Computed values

When NiV2Se4 (C2/m, no. 12) is calculated with r2SCAN, the magnetic moment is 0.00 μB per atom.
In experiments on Fe2O3 (Pna21), the saturation moment per atom is 0.09378 μB (nanostructure, 5 K, SQUID magnetometry). When ε-Fe2O3 is calculated with r2SCAN+U, the magnetic moment is 0.00 μB per atom.
When B2 CoGa (Pm-3m, no. 221) is calculated with r2SCAN, the magnetic moment is 0.00 μB per atom.
When clinopyroxene SrMnGe2O6 is calculated with r2SCAN+U, the magnetic moment is 0.00 μB per atom.